Calculated properties

crystal & symmetry & functional & result & measured \\
\hline
Ba2YGaTe5 & Cmc2_1, #36 & r2SCAN+rVV10 & average volume per atom 35.5 Å3/atom & volume 34.73 Å³/atom (153 K, diffraction) \\
Ba3CaSi2 & P2_1/m, #11 & optB86b-vdW & calculated density 4.10 g/cm³; energy above the convex hull of competing phases 0 meV per atom; DOS(EF) 0.02 per eV per atom & - \\